PW91 predicts that MgZnO$_2$ (Pmc2$_1$) has a volume per atom of 12.2 Å^3/atom.
DFT-PBE gives BP (R-3m) a computed energy band gap of 0.77 eV. Experiment gives BP (zinc blende, F-43m) a band gap of 2.0 eV.
PET-OMat-S (machine-learned potential) gives NiB (Pnma) an enthalpy of formation of -0.22 eV atom⁻¹. When NiB (Cmcm) is measured, the formation enthalpy is -46 kJ/mol (quoted from thermochemical reference data).
DFT (r2SCAN) gives TiHf2NbO8 (C2/m) a volume per atom of 12.0 Å^3/atom.
PBE+D3 gives the neutral V$_\text{Cd}$ defect in cubic CdSe (F-43m) (32-atom simulation cell) (remark: doubtful: the moment doesn't fit the electron count, so bands are partly filled on this k-mesh) a net magnetic moment of the simulation cell (spin only) of 0.691 μ_B and a largest atomic spin magnetic moment of 0.091 μ_B.
B3LYP predicts that the neutral Al$_\text{In}$ defect in InAlO$_3$ (P6$_3$/mmc) (40-atom simulation cell) has a computed width of the largest electronic gap close to E$_F$ of 4.343 eV and a computed energy separation between the highest filled and lowest empty states of 4.343 eV.
rigid-ion Morse (force field) gives MgZnSc$_2$Al$_2$O$_8$ (Imm2) an arithmetic mean of the Voigt and Reuss shear moduli of 79.33 GPa, a Young's modulus (Voigt–Reuss–Hill average) of 208.5 GPa, a highest Γ-point phonon frequency of the simulation cell of 850.8 cm-1, an energy of mixing ΔE$_{mix}$ (reference states: MgZnAl$_4$O$_8$ and MgZnSc$_4$O$_8$, both in space group F-43m) of 62.41 meV atom⁻¹, a VRH Poisson's ratio of 0.314 and a longitudinal acoustic velocity (polycrystalline average) of 8.552 km s⁻¹.
HSE06@PBE predicts that the neutral Ga$_\text{Al}$ defect in Ga$_2$AlN$_3$ (I-4m2) (30-atom simulation cell) has a computed width of the largest electronic gap close to E$_F$ of 3.677 eV and a computed energy separation between the highest filled and lowest empty states of 3.677 eV. Experimentally, Ga2AlN3 (alloy, P63mc) has a band gap of 4.09 eV (film, photoluminescence peak).
RPBE gives Zn substituting for Al in MgInAlO4 (R3m) (1 in 4) (remark: doubtful: a missing or small moment may come from starting with too little spin, or none) a computed width of the largest electronic gap close to E$_F$ of 2.643 eV and a computed energy separation between the highest filled and lowest empty states of 0.000 eV.
DFT (r2SCAN) gives the Sb$_\text{Se}$ defect (site 1 of 3) in Cd$_2$SSe (P3m1) (1/9 substitution) a ΔE$_{sub}$ of 2.48 eV.
DFT-PBE gives Sn$_2$CSi (P3m1) an average DOS within approximately ±0.4 eV of the Fermi level of 0.180 states/eV per atom.
vdW-DF-cx gives a 2D sheet of WMoSTe$_3$ (Cm) (2-layer stack) (remark: doubtful) an IP of 5.21 eV.
EAM (force field) predicts that a (110) slab of CoPtPdNi (P4mm) (5.6 Å thin film) has a specific surface energy of 2.11 J m⁻².
PET-OMAD-S (machine-learned potential) predicts that SnSe$_2$ (I-42d) (remark: doubtful: it relaxed to a cell whose proportions differ from the given one's by over 8%) has an enthalpy of formation of -0.27 eV atom⁻¹. When SnSe2 (P-3m1) is measured, the formation enthalpy is -120 kJ/mol, or -0.43 eV/atom (298 K, thermochemical tables).
DFT-PBE gives mitrofanovite Pt$_3$Te$_4$ an a of 4.042 Å, a c-axis lattice parameter of 36.58 Å, a calculated density of 10.55 g/cm³, a ⟨d$_{NN}$⟩ of 2.667 Å and a minimum distance between any two atoms of 2.633 Å. Experiment gives it a = 3.988, c = 35.39 Å (rhombohedral, hexagonal axes).
PET-MAD-S 1.6 (machine-learned potential) gives a (100) slab of AgInSe$_2$ (P4/nmm) (3.9 Å thin film) a specific surface energy of 0.10 J m⁻².
PBE+D3(BJ) gives the neutral V$_\text{F}$ defect in PbFCl-type BaFCl (24-atom simulation cell) a net magnetic moment of the simulation cell (spin only) of 1 μ_B and a largest atomic spin magnetic moment of 0.032 μ_B.
DFT-PBEsol predicts that a slab model of the (11-20) surface of WTiC$_2$ (around 8 Å thick, {110} surface in the parent cubic setting, substitutional Zr on the outermost Ti sites) has a ⟨d$_{NN}$⟩ of 2.084 Å, a vertical distance between the top and bottom atoms of 6.310 Å and a distance from a substituent to the closest unsubstituted atom of the slab of 2.189 Å.
DFT-PBEsol gives the Sb$_\text{Ge}$ defect in monoclinic In$_2$Ge$_2$O$_7$ (1/6 substitution) a computed width of the largest electronic gap close to E$_F$ of 1.621 eV and a computed energy separation between the highest filled and lowest empty states of 0.000 eV. Experimentally, undoped In2Ge2O7 (C2/m) has a band gap of 4.43 eV.
MACE-MPA-0 (machine-learned potential) gives LaSc$_2$GaO$_6$ (R3) an enthalpy of formation of -3.20 eV atom⁻¹.
DFT-PBE gives YSc5N6 (C2/m) an a of 10.76 Å, a unit-cell parameter b of 3.243 Å, a c-axis lattice parameter of 9.185 Å, a calculated density of 4.555 g/cm³, a ⟨d$_{NN}$⟩ of 2.245 Å and a conventional-cell β of 115.2 degrees.
r²SCAN+rVV10 predicts that Ag (R-3m) has a computed energy band gap of 0.00 eV. Experiment gives Ag (Fm-3m) a band gap of 0 eV (a metal, no gap).
r²SCAN+D3(BJ) gives the N$_\text{S}$ defect in In$_2$SeS (P6$_3$mc) (1/8 substitution) an a of 3.926 Å, a c-axis lattice parameter of 16.51 Å, a mean distance between the dopant and its 3 nearest neighbours of 2.166 Å and a volume change per atom of -2.170 %.
MACE-MPA-0 (machine-learned potential) gives HfZrTiSiO$_8$ (Imm2) (remark: doubtful: the cell and its end members may not have kept one structure) an energy of mixing ΔE$_{mix}$ (reference states: HfZrTi$_2$O$_8$ and HfZrSi$_2$O$_8$, both in space group Imm2) of 2.095 meV atom⁻¹.
DFT (r2SCAN) gives a (010) slab of PtPd$_2$Ni$_3$Si$_3$ (Amm2) (15.9 Å thin film) a vacuum work function of 4.75 eV.
DFT-PBEsol predicts that vanadium replacing rhenium in WReO$_6$ (P4/mmm) (1/4 substitution) (remark: doubtful) has an average DOS within approximately ±0.4 eV of the Fermi level of 0.136 states/eV per atom.
EAM (force field) predicts that the (111) surface of Cu (Fm-3m) (6.3 Å film) has a specific surface energy of 1.50 J m⁻². Measurements on Cu (Fm-3m) find a mean surface energy of 1.725 J/m² (crystal-vapour).
SevenNet-0+D3(BJ) (machine-learned potential) predicts that a 2D sheet of MgGeBr$_6$ (R3) (1L) has an enthalpy of formation of -1.10 eV atom⁻¹.
DFT-PBE predicts that NaRhO$_2$ (R-3m) has an ε$_∞$ (isotropic average) of 6.766 and a n$_{avg}$ (long-wavelength limit, mean over directions) of 2.601.
LAK gives Sn substituting for Ge in simple cubic Ge (Pm-3m) (1 in 32) (remark: doubtful: it includes the strain energy of another functional's geometry) a ΔE$_{sub}$ of 0.48 eV.
DFT-PBE predicts that a (001) slab of scheelite-type ZrSiO$_4$ (8.0 Å thin film) has a specific surface energy of 0.86 J m⁻².
DFT (LDA) gives a 2D sheet of beta-GaSe (4-layer stack) a computed energy band gap of 0.99 eV. Measurements on GaSe (P63/mmc) find an optical gap of 3.3 eV (nanostructure, 1 layer, cathodoluminescence).